{"compound": "PbSi4CGe4", "space_group": "Imm2", "method": "DFT (LDA)", "cell volume per atom [Å³ per atom]": 19.6}
{"compound": "antiperovskite Fe3RhN", "space_group": "Pm-3m", "system": "+0.5% biaxial strain in the (001) plane", "method": "LDA (VWN)", "net magnetization [μB per atom]": 1.64, "expt.": "unstrained Fe3RhN (Pm-3m): net moment = 1.66 μB/atom (from the saturation magnetisation)"}